Calculations on triclinic C18H14N2O3S (space group P-1, no. 2) with HSE06 hybrid DFT yield a calculated energy band gap of 2.91 eV.

Calculations on cubic Tl4CdPu3O12 (space group Im-3m, no. 229) with HSE06 hybrid DFT yield a calculated energy band gap of 1.87 eV.

With r2SCAN meta-GGA, we obtain for trigonal Rb3Li2RhF9 (space group P-3m1, no. 164) a calculated energy band gap of 0.43 eV.

Calculations on CaRhIrGe2 (space group I-4m2) with HSE06 hybrid DFT yield a calculated energy band gap of 0.00 eV.

With HSE06 hybrid DFT, we obtain for Rb2K2HgBi2 (space group R-3m) a calculated energy band gap of 0.93 eV.

With r2SCAN meta-GGA, we obtain for monoclinic LiAg2US4 (space group P2/m, no. 10) a calculated energy band gap of 0.26 eV.

Calculations on orthorhombic BaAu4Si (space group Cmcm, no. 63) with HSE06 hybrid DFT yield a calculated energy band gap of 0.00 eV.

With r2SCAN+rVV10, we obtain for tetragonal Fr3PtH5 (space group P4/mbm, no. 127) a calculated energy band gap of 1.99 eV.

With HSE06 hybrid DFT, we obtain for trigonal Cu2MnSbO4 (space group P-3m1, no. 164) a calculated energy band gap of 0.00 eV.

Calculations on tetragonal LaVO4 (space group I41/amd, no. 141) with HSE06 hybrid DFT yield a calculated energy band gap of 4.58 eV. When LaVO4 (monoclinic monazite, P21/c) is measured, the band gap is 3.4 eV (powder, 300 K, diffuse reflectance).

With r2SCAN meta-GGA, we obtain for tetragonal BaNi2Zn9 (space group I41/amd, no. 141) a calculated energy band gap of 0.00 eV.

With GW (G₀W₀@r2SCAN), we obtain for orthorhombic CoPt3O6 (space group Cmmm, no. 65) a calculated energy band gap of 1.28 eV.

With HSE06 hybrid DFT, we obtain for tetragonal Na2RaSnS4 (space group I-42m, no. 121) a calculated energy band gap of 3.52 eV.

With r2SCAN meta-GGA, we obtain for monoclinic Rb3TaCl2F6 (space group C2/m, no. 12) a calculated energy band gap of 3.97 eV.

With HSE06 hybrid DFT, we obtain for rhombohedral LaYCl6 (space group R-3, no. 148) a calculated energy band gap of 5.98 eV.

Calculations on monoclinic Cu2As4S3Cl2 (space group P21/m, no. 11) with HSE06 hybrid DFT yield a calculated energy band gap of 2.59 eV.